- MgCdSSe [P63mc]: AM05 calculated bandgap 1.4 eV
- tetradymite (Bi2Te2S), strained +2.4% in shear between [11-20] and [0001]: B3LYP calculated bandgap 1.1 eV; vs lab value: unstrained Bi2Te2S (R-3m): band gap = 0.22 eV (polycrystal, from the Seebeck coefficient against temperature)
- KIn2Br3 [Immm]: DSH calculated bandgap 3.4 eV
- TlPSSe2 [Immm], lattice fixed to that of CsPSSe2: hybrid DFT (HSE06) calculated bandgap 2.3 eV
- Pt2Pd3 [I4/mmm], biaxially strained by +1% in the (110) plane: rev-vdW-DF2 calculated bandgap 0.0 eV
- CaLuS2 [R-3m]: OFR2 calculated bandgap 0.0 eV
- NbPdGeSi [Pmn21]: HISS calculated bandgap 0.0 eV
- Au3Zn2Al [Cmmm], under an applied pressure of 5 GPa: hybrid DFT (HSE06) calculated bandgap 0.0 eV
- rock-salt GeS [Fm-3m]: SG4 calculated bandgap 0.0 eV; vs lab value: GeS (Pnma): band gap = 1.59 eV (single crystal, room-temperature absorption)
- MgP4 [P21/c], under an applied pressure of 10 GPa: M06-HF calculated bandgap 4.8 eV
- Sc2SiGeO7 [Cm], biaxially strained by -1.5% in the (001) plane: DFT (LDA) calculated bandgap 4.4 eV
- ordered Ga0.5Al0.5N [P4/mmm]: SCAN0 calculated bandgap 3.6 eV
- BeCdO2 [Pmn21]: WC calculated bandgap 1.2 eV
- TaNb3V [Cm]: DFT-PBEsol calculated bandgap 0.0 eV
- WTiSi2C4 [P3m1]: DFT (r2SCAN) calculated bandgap 0.0 eV
- Ca3AlGa2Si2NbO14 [C2], uniaxial strain ∥ [100]: +1%: r2SCAN+D3(BJ)-ATM calculated bandgap 4.3 eV
- B2AsN [P-4m2], +1.5% biaxial strain in the (001) plane: r2SCAN+D3(BJ)-ATM calculated bandgap 0.2 eV
- ordered Hf0.2Zr0.8Se2 [P-3m1], uniaxial strain ∥ [11-20]: +1%: PBE0-1/3 calculated bandgap 2.1 eV
- Ga4AsPSb2 [I-4]: hybrid DFT (HSE06) calculated bandgap 1.2 eV
- LiBa2CuBi2 [P-6m2]: hybrid DFT (HSE06) calculated bandgap 0.5 eV
- Li2CdSnSeSTe2 [Cm]: hybrid DFT (HSE06) calculated bandgap 1.4 eV
- YZn2Si2 [C2/m]: HSE03 calculated bandgap 0.0 eV
- CaLuGaSi [Amm2], lattice fixed to that of CaLaGaSi: HSE03 calculated bandgap 0.0 eV
- TiNb [Pm-3m]: DFT (r2SCAN) calculated bandgap 0.0 eV